Task: estimate the HSE06+D3(BJ) result for C10H8 in P21/c (at 0.5 GPa).
Answer: calculated band gap Eg 3.87 eV
Measurements on C10H8 (P21/c) at ambient pressure find a band gap of 5.5 eV (upper end of the quoted range of measured gaps).

Q: What does WC give for rhombohedral Ga4N3P in R3m, rhombohedral?
A: The formation energy from the elements is -0.34 eV/atom.

Task: estimate the rMS-RPBEl result for NaAgBaCrV2O8 in P3m1.
Answer: magnetic moment 0.29 Bohr magnetons per atom

Task: estimate the DD-r²SCANH result for Ge4Se3Te in Pm (-0.8% uniaxial strain along [010]).
Answer: calculated smallest valence-to-conduction band gap at the same k-point 1.228 eV

Q: What does r2SCAN meta-GGA give for cubic PdAu in Fd-3m, cubic?
A: The mass density is 15.51 g/cm3, the mean nearest-neighbour (NN) spacing is 2.843 Å and the a is 8.041 Å.

Q: What does r²SCAN+rVV10 give for tetragonal Ni12In3Sn in P4/mmm, tetragonal?
A: The magnetic moment is 0.19 Bohr magnetons per atom.

Task: estimate the r²SCAN+D3(BJ) result for C7H5Br2NO2 in P-1 (remark: doubtful).
Answer: effective mass of electrons 5.62 mₑ

Task: estimate the HSE06 hybrid DFT result for trigonal ordered Cd0.125Mg0.875S0.625Se0.375 in P3m1, trigonal (remark: doubtful: it includes the strain energy of another functional's geometry).
Answer: formation energy from the elements -1.39 eV/atom

Q: What does r2SCAN meta-GGA give for hexagonal Ba3Ta2O3S4 in P6_3, hexagonal?
A: The formation energy from the elements is -2.42 eV/atom.

Task: estimate the DFT-LDA result for monoclinic ordered Mo0.75W0.25O3 in Cm, monoclinic (remark: doubtful: it includes the strain energy of another functional's geometry).
Answer: formation energy from the elements -2.30 eV/atom

Q: What does GGA-PBEsol give for BaSrBi4O12 in C2/m (-1.6% biaxial strain in the (001) plane) (remark: doubtful)?
A: The hole effective mass mh* harmonically averaged over directions is 3.928 mₑ.

Task: estimate the r2SCAN meta-GGA result for Ir5Co in Amm2 (spins up-up-down-down) (remark: doubtful).
Answer: E − E(parallel-spin start) 5.686 meV per Co atom

Task: estimate the HSE06 hybrid DFT result for trigonal Ta2TiNb3C6 in P3m1, trigonal.
Answer: calculated band gap Eg 0.00 eV

Q: What does optPBE-vdW give for tetragonal CsZn4N2As in P4/mmm, tetragonal?
A: The V/N is 18.3 Å3/atom.

Q: What does PET-OMat-S (machine-learned potential) give for In3GaP4 in Amm2 (+1.5% biaxial strain in the (001) plane)?
A: The V/N is 25.4 Å3/atom.

Q: What does rigid-ion Morse (force field) give for rhombohedral MnZrO3 in R3c, rhombohedral (-0.75% biaxial strain in the (0001) plane)?
A: The V/N is 12.3 Å3/atom.

Task: estimate the PET-MAD-S 1.6 (machine-learned potential) result for Sr3MoO6 in C2/m (-2.25% uniaxial strain along [010], other dimensions held).
Answer: elastic strain energy 4.202 meV per atom and uniaxial stress (tension positive) -4.087 GPa

Q: What does GGA-PBEsol give for orthorhombic ordered Hf0.5Ti0.5PdNiAl in Pmn2_1, orthorhombic (+1% biaxial strain in the (001) plane)?
A: The calculated band gap Eg is 0.00 eV.

Task: estimate the PET-OMat-S (machine-learned potential) result for tetragonal Ta5Mn4Co in P4/mmm, tetragonal.
Answer: V/N 14.4 Å3/atom

Task: estimate the r2SCAN meta-GGA result for tetragonal Sc5Co4Pd in P4/mmm, tetragonal (-3% biaxial strain in the (001) plane).
Answer: V/N 15.0 Å3/atom

Task: estimate the WC result for Ge3NbO8 in Cmmm.
Answer: electronic DOS in a window of about ±0.4 eV centered on the Fermi energy 0.149 states/eV per atom

Q: What does r2SCAN meta-GGA give for Ta2MoO8 in Cmm2 (+1.6% biaxial strain in the (100) plane)?
A: The hole effective mass mh* harmonically averaged over directions is 2.494 mₑ, the elastic strain energy is 7.640 meV per atom and the half-trace of the in-plane stress tensor (compression negative) is 5.535 GPa.

Task: estimate the PET-OMat-S (machine-learned potential) result for tetragonal Hf2Ir2Co2SnAl in P-4m2, tetragonal.
Answer: V/N 15.8 Å3/atom

Task: estimate the LDA (VWN) result for tetragonal CdSb2 in I4_122, tetragonal.
Answer: electronic DOS in a window of about ±0.2 eV centered on the Fermi energy 0.169 states/eV per atom